Computed values

BaVN3 (Cmcm), (100) surface, 6.4 Å film | DFT (PBEsol) (remark: doubtful) | max. atomic spin moment m_s 0.879 μ_B
monoclinic Pb₂CoTeO₆ (C2/m) | DFT-LDA | max. atomic spin moment m_s 2.476 μ_B [experimental value: Pb2CoTeO6 (monoclinic ordered double perovskite, P21/c): ordered moment 2.43 μB (for Co, 5 K, neutron powder diffraction)]
SrSnO₃ (strontium stannate) (Imma), Sr-site Ir, 1 in 8 | hybrid DFT (HSE06) (remark: doubtful: the result may have an error that comes from the set-up or the analysis) | max. atomic spin moment m_s 2.245 μ_B
VSe2 (R3m), sheet, 1 layer | HISS | max. atomic spin moment m_s 1.266 μ_B
Cu₂CoBr₄ (I4̄2m), (101) facet, 9.9 Å film | DFT (r2SCAN) | max. atomic spin moment m_s 2.474 μ_B
AmOCl (P4/nmm), (100) surface, 5.9 Å film | PBEsol+U | max. atomic spin moment m_s 5.371 μ_B
VIr₂Te₃Se₃ (Cm) | hybrid DFT (HSE06) | max. atomic spin moment m_s 2.103 μ_B
huntite-type ErAl₃B₄O₁₂ | RS-DDH | max. atomic spin moment m_s 2.980 μ_B
ZrCoNiZn (F-43m), neutral Ni-on-Co antisite, 32-atom cell | hybrid DFT (HSE06) (remark: doubtful) | max. atomic spin moment m_s 1.578 μ_B
B2 uranium arsenide, (110) facet, 9.8 Å film | HSEsol (remark: doubtful: the result may have an error that comes from the set-up or the analysis) | max. atomic spin moment m_s 2.454 μ_B
Cs₂Ni₃S₄ (Fmmm), (110) facet, 10.1 Å film | DFT (PBEsol) | max. atomic spin moment m_s 0.498 μ_B
CaH4SeO6 (C2/c), neutral H vacancy (site 1 of 2), 24-atom cell | hybrid DFT (HSE06) (remark: doubtful: two programs disagree under PBEsol) | max. atomic spin moment m_s 0.762 μ_B
CrSCl (Pmmn), sheet, 2 layers | DFT (r2SCAN) | max. atomic spin moment m_s 3.044 μ_B
melilite-type Be₂Nd₂SiO₇ | DFT (r2SCAN) | max. atomic spin moment m_s 2.680 μ_B
Ba₃NbFe₂O₉ (P3̄m1) | hybrid DFT (HSE06) | max. atomic spin moment m_s 3.981 μ_B
Rb₂CdNiF₆ (Fm3̄m) | PBEsol+U (remark: not the ground state) | max. atomic spin moment m_s 1.780 μ_B
In₃GaP₂As₂ (P4̄m2), neutral Ga antisite on the As site (site 3 of 3), 32-atom cell | DFT-LDA | max. atomic spin moment m_s 0.000 μ_B
β-manganese pyrovanadate (C2/m) | r2SCAN+rVV10 | max. atomic spin moment m_s 4.159 μ_B [experimental value: Mn2V2O7 (alpha, triclinic, P-1): ordered moment 5.19 μB (single crystal, for Mn, 4 K, single-crystal neutron diffraction refinement)]
GdCuS2 (P21/c), (100) surface, 12.5 Å film | DFT (PBEsol) | max. atomic spin moment m_s 6.911 μ_B
Hf₂WTiO₈ (Cmm2) | HISS | max. atomic spin moment m_s 0.725 μ_B
PbCuF₄ (C2/m), (010) facet, 11.5 Å film | hybrid DFT (HSE06) | max. atomic spin moment m_s 0.813 μ_B
Ta2VO6 (P42/mnm) | DFT (r2SCAN) (remark: not the ground state) | max. atomic spin moment m_s 2.213 μ_B
KNaPuCl₆ (Cm) | TASK | max. atomic spin moment m_s 4.418 μ_B
Sr4TiCoO8 (Cmmm), neutral O interstitial, 28-atom cell | DFT (r2SCAN) | max. atomic spin moment m_s 0.817 μ_B